Computed values

| Compound | Space group | Case | Theory | Remark | Result | expt. |
|---|---|---|---|---|---|---|
| rhombohedral ZnSiSe3 | R3c | - | PBE | without LO-TO splitting | top optical phonon 330 cm⁻¹ | - |
| trigonal ordered MoS0.75Se1.25 | P3m1 | - | GFN1-xTB (tight binding) | doubtful: it relaxed to a cell whose proportions differ from the given one's by over 8% | volume 19.3 Å³ per atom | - |
| tetragonal NiPd | P4mm | - | MEAM (force field) | - | transverse speed of sound in a polycrystal 2.499 km/s; elastic Debye temperature 355.4 K | - |
| tetragonal Ni3Hg2Ga | P4/mmm | - | MACE-MPA-0 (machine-learned potential) | - | bulk modulus 118 GPa | - |
| cubic RuMo | Pm-3m | - | PET-OMat-S (machine-learned potential) | doubtful: the cell is unstable against strain in DFT | elastic constant C11 47.88 GPa; elastic constant C12 351.6 GPa; elastic constant C44 80.51 GPa | - |
| rhombohedral ordered ZnS0.5Te0.5 | R3m | under biaxial strain of +1.6% in the (0001) plane | PET-OMAD-S (machine-learned potential) | - | energy relative to the unstrained cell 4.255 meV/atom; mean in-plane stress, positive in tension 1.822 GPa | - |
| Ge5Si3 | Pmm2 | -0.75% uniaxial strain along [100] | r2SCAN | - | volume 21.6 Å³ per atom | - |
| orthorhombic GaAl2BN4 | Pmm2 | - | r2SCAN | - | mean electron mass 0.34 electron masses | - |
| ScInGa2O6 | R3 | +0.75% biaxial strain in the (0001) plane | PBEsol | - | energy relative to the unstrained cell 1.339 meV/atom; mean in-plane stress, positive in tension 2.880 GPa | - |
| trigonal LuYO3 | P3m1 | - | PBE | - | lowest optical phonon at the zone centre (negative if imaginary) 115.8 cm⁻¹ | - |
| tetragonal ZrTaIrZn | P4mm | - | PBEsol | - | volume 16.9 Å³ per atom | - |
| tetragonal TiRuPtSi2 | I-4m2 | - | PBE | - | energy of formation -0.63 eV per atom | - |
| rhombohedral PbNi3SnS2 | R-3m | under biaxial strain of +1.2% in the (0001) plane | RPBE | - | density of states within about 0.2 eV of the Fermi level 0.498 states/eV per atom; energy relative to the unstrained cell 1.151 meV/atom; mean in-plane stress, positive in tension 0.906 GPa | - |
| tetragonal CaFCl | P4/nmm | under biaxial strain of -0.75% in the (001) plane | optB88-vdW | - | volume 17.2 Å³ per atom | unstrained CaFCl (P4/nmm): volume = 17.23 Å³/atom (diffraction) |
| cubic ZrO2 | Fm-3m | using the CeO2 cell parameters | MACE-MPA-0 (machine-learned potential) | - | lowest optical phonon at the zone centre (negative if imaginary) -154.3 cm⁻¹ | - |
| monoclinic InAl5P6 | Cm | - | PBE | - | volume 21.7 Å³ per atom | - |